At the GGA-PBEsol level, NaI [Fm-3m] shows a cell volume per atom of 32.6 Å3/atom. Experiment gives it a volume of 33.90 Å³/atom (diffraction).
According to GGA-PBEsol, AlB2P2As [I-4m2, no. 119] has a lowest optical phonon frequency at Γ (imaginary shown as negative) of 143.0 cm-1, a mean κ_lat (T = 300 K) of 113.4 W/m·K, a phonon thermal conductivity perpendicular to the c-axis at room temperature of 136.7 W/m·K and a lattice thermal conductivity (κxx + κyy + κzz)/3 at room temperature with one isotope per element of 115.6 W/m·K.